Simulation summary

TiTaW$_{2}$ (space group No. 44) by r2SCAN meta-GGA -> cell volume per atom 17 Å3/atom
CaIr$_{2}$GaSi(100) surface (space group No. 129), 4.1-Å-thick slab by HSE06 hybrid DFT (remark: doubtful) -> D(E) averaged from about 0.2 eV below to about 0.2 eV above E$_{F}$ 0.419 states/eV per atom
SrRuO3 (space group R-3c), neutral Ru vacancy, 30-atom cell, from the pure elements by MACE-MPA-0 (machine-learned potential) -> energy of formation 1.2 eV
Co$_{2}$C (dicobalt carbide) (space group No. 58) by r2SCAN meta-GGA -> cell volume per atom 9 Å3/atom; vs experiment: volume = 9.38 Å³/atom (diffraction)
TaTiSi$_{2}$(11$\bar{2}$0) surface (space group No. 166), 7.1-Å-thick slab by DFT (PBEsol) -> electron work function 4.6 eV
Ca$_{2}$Pd$_{3}$Sb$_{2}$ (space group No. 12) by HSE12s -> D(E) averaged from about 0.4 eV below to about 0.4 eV above E$_{F}$ 0.317 states/eV per atom
Sc$_{6}$Sn$_{2}$N(111) surface (space group No. 225), 20.5-Å-thick slab by r2SCAN+D3(BJ)-ATM -> surface formation energy 1.3 J m-2
ZrTiSi$_{2}$Se$_{2}$ (space group No. 99), neutral Ti monovacancy, 48-atom supercell, elemental reference states by DFT-LDA (remark: doubtful: it includes the strain energy of another functional's geometry) -> energy of formation 4.0 eV
C40 VSi2 (space group P6222), (11-20) surface, 9.8 Å film by PET-MAD-S 1.6 (machine-learned potential) -> surface formation energy 2.4 J m-2
Rh$_{2}$PtIn (space group No. 139), Ag on the In site, 1/8 substitution by PET-MAD-S 1.6 (machine-learned potential) -> substitutional energy 1.6 eV
W2IrCo (space group P4/mmm), Fe substituting for Co, 1 in 8 by r2SCAN+rVV10 -> substitutional energy 0.6 eV
ScZrIn(100) surface (space group No. 107), 6.6-Å-thick slab by DFT (PBEsol) -> D(E) averaged from about 0.2 eV below to about 0.2 eV above E$_{F}$ 1.398 states/eV per atom
Ti$_{3}$VC$_{2}$N$_{2}$(010) surface (space group No. 8), 7.4-Å-thick slab by r2SCAN meta-GGA -> mean nearest-neighbour (NN) spacing 1.990 angstrom, z$_{max}$ − z$_{min}$ of the slab's atomic positions 6.108 angstrom, closest atom–atom distance 1.859 angstrom
Ti$_{6}$NbBi (space group No. 38), Ag on the Bi site, 1/4 substitution by HSE06 hybrid DFT (remark: doubtful: it includes the strain energy of another functional's geometry) -> substitutional energy 1.3 eV
NiSi$_{2}$ (nickel disilicide) (space group No. 225), Mo on the Ni site, 1/16 substitution by HSE06 hybrid DFT (remark: doubtful) -> D(E) averaged from about 0.4 eV below to about 0.4 eV above E$_{F}$ 0.213 states/eV per atom
Nb4W3, (0001) film, about 13 Å thick ({111} on the underlying cubic axes), with V for the outermost W by r2SCAN meta-GGA (remark: doubtful) -> electron work function 4.0 eV
Mn$_{3}$Au$_{4}$ (space group No. 139) by r2SCAN meta-GGA (remark: not the ground state) -> D(E) averaged from about 0.4 eV below to about 0.4 eV above E$_{F}$ 0.348 states/eV per atom, degree of spin polarisation around E$_{F}$ -20.82 %, largest single-site spin moment (m$_{max}$) 4.256 μB
Fe$_{3}$Co$_{3}$NiPt (space group No. 12) by HSE06 hybrid DFT (remark: doubtful: it relaxed to a cell whose proportions differ from the given one's by over 8%) -> heat of formation -0.3 eV atom⁻¹
NbSeBr$_{3}$ (space group No. 13) by HSE06+D3(BJ) -> calculated width of the largest electronic gap close to E$_{F}$ 1.689 eV, calculated ε(lowest unoccupied) − ε(highest occupied) 1.689 eV
MgZn$_{3}$S$_{2}$Se$_{2}$ (space group No. 156), Al on the Zn site (site 4 of 6), 1/18 substitution by HSE06 hybrid DFT (remark: doubtful: it includes the strain energy of another functional's geometry) -> substitutional energy 1.4 eV
Sc$_{4}$SbTe$_{3}$ (space group No. 139), neutral interstitial Sc, 32-site supercell by DFT (PBEsol) -> largest displacement of a host atom 0.523 angstrom
CrAsTe (space group P213) by DFT (PBEsol) -> cell volume per atom 21 Å3/atom
La$_{2}$VIr$_{4}$Si$_{3}$ (space group No. 115), neutral interstitial Ir, 30-site supercell by HISS (remark: doubtful) -> net spin magnetic moment per cell 5.203 μB
Ti$_{5}$Ru$_{4}$Rh(110) surface (space group No. 123), 4.3-Å-thick slab by DFT (PBEsol) -> D(E) averaged from about 0.2 eV below to about 0.2 eV above E$_{F}$ 0.675 states/eV per atom
La$_{3}$MnGaS$_{7}$ (space group No. 173), As on the S site (site 1 of 3), 1/14 substitution by BEEF-vdW (remark: not the ground state) -> calculated width of the largest electronic gap close to E$_{F}$ 0.305 eV, calculated ε(lowest unoccupied) − ε(highest occupied) 0.000 eV
K$_{2}$TlSbCl$_{6}$ (space group No. 146), neutral interstitial Cl, 30-atom supercell, elemental reference states by PET-OMat-S (machine-learned potential) -> energy of formation -0.2 eV
Ca$_{2}$HgBr$_{6}$ (space group No. 12), neutral interstitial Hg, 27-site supercell by HSE06+D3(BJ) -> calculated ε(lowest unoccupied) − ε(highest occupied) 1.816 eV
Y$_{6}$As$_{3}$TeS$_{2}$ (space group No. 12), neutral S monovacancy, 36-atom supercell, elemental reference states by HSE06 hybrid DFT (remark: doubtful: it includes the strain energy of another functional's geometry) -> energy of formation 4.7 eV
Ag$_{2}$Cr$_{2}$SiS$_{6}$(010) surface (space group No. 12), 10.2-Å-thick slab by DFT (PBEsol) (remark: not the ground state) -> VBM depth below vacuum 5.1 eV
Hf$_{3}$Ta$_{2}$Ga$_{3}$ (space group No. 193), Ge on the Ga site, 1/12 substitution by DFT-LDA (remark: doubtful: it includes the strain energy of another functional's geometry) -> substitutional energy -0.8 eV
Li$_{2}$YO$_{6}$I(11$\bar{2}$0) surface (space group No. 148), 7.7-Å-thick slab by HISS -> calculated minimum vertical band gap 3.385 eV
TaNi$_{3}$ (space group No. 194), neutral Ta monovacancy, 24-site supercell by DFT-LDA -> D(E) averaged from about 0.4 eV below to about 0.4 eV above E$_{F}$ 0.494 states/eV per atom